At the HSEsol level, Al2CS (I-42d, No. 122) shows an energy of formation of -0.68 eV/atom. When Th2N2Te (I4/mmm) is measured, the volume is 21.81 Å³/atom (diffraction). According to r2SCAN+rVV10, Th2N2Te (I4/mmm) has a volume of 21.9 Å³/atom.